DFT results

Compound  Symmetry  Case  Functional  Remark  Result  lab value
Sc3RuPt2  P4/mmm  -  r²SCAN  -  lattice constant a 3.305 Å; lattice constant c 9.411 Å; density 10.12 g/cm³; mean distance to the nearest neighbour 2.795 Å; mean distance from Sc to its 8 nearest neighbours 2.815 Å  -
MgSiO3  R3c  -  revTPSS  -  theoretical smallest direct gap 5.582 eV  MgSiO3 (enstatite, Pbca): band gap 8.8 eV (300 K, normal-incidence specular reflectance)
monoclinic ordered Ba1.25Sr0.75Au  Cm, No. 8  -  PBEsol  doubtful  energy of mixing from Ba2Au and Sr2Au in the P-3m1 structure 1.516 meV/atom  -
tetragonal CaCdTe2  P4/mmm, No. 123  -  PET-OMAD-S (machine-learned potential)  without LO-TO splitting  top optical phonon 191 cm⁻¹  -
monoclinic Rb2GeSeTe  P21/m, No. 11  using the K2GeSeTe cell parameters  PBEsol  doubtful  static permittivity 13  -
trigonal BeCaSbH  P3m1, No. 156  -  PBEsol  without LO-TO splitting  top optical phonon 1492 cm⁻¹  -
tetragonal CdMgGe2P4  I-4, No. 82  -  r²SCAN  -  density 3.788 g/cm³; mean distance to the nearest neighbour 2.388 Å; lattice constant a 5.759 Å; lattice constant c 10.73 Å; mean distance from the Ge site to its 4 nearest neighbours 2.334 Å  -
orthorhombic Rb4CsICl4  Imm2, No. 44  -  HSE06  -  theoretical band gap 5.0 eV  -
C3S2  Cmce  at 2 GPa  LDA  without LO-TO splitting  top optical phonon 2165 cm⁻¹  -
monoclinic PbGeO4  P21/c, No. 14  -  PBEsol  -  bulk modulus 185 GPa  -
monoclinic Au2RbK2CsP2  Pm, No. 6  (001) biaxial strain, ε_∥ = +2%, ε_⊥ = 0  PET-MAD-S 1.6 (machine-learned potential)  without LO-TO splitting  top optical phonon 286 cm⁻¹  -
rhombohedral V2ZnCa3O8  R-3m, No. 166  -  r²SCAN  -  energy of formation -2.7 eV per atom  -
Re3FeB4  Pm  -  PET-OMat-S (machine-learned potential)  -  energy of formation -0.2 eV per atom  -
Al4SiC4  P63mc  +0.75% biaxial strain in the (0001) plane  LDA  -  theoretical smallest direct gap 1.791 eV  unstrained Al4SiC4 (hexagonal wurtzite-type Al4SiC4, P63mc): smallest direct gap 3.2 eV (phase modulated spectroscopic ellipsometry)
trigonal Mn3BeTe4  P3m1, No. 156  -  PBEsol  not the ground state  lowest optical phonon at the zone centre (negative if imaginary) 24.96 cm⁻¹  -
Y3Ag2Al  P-3m1  -  PBEsol  -  theoretical band gap 0.0 eV  -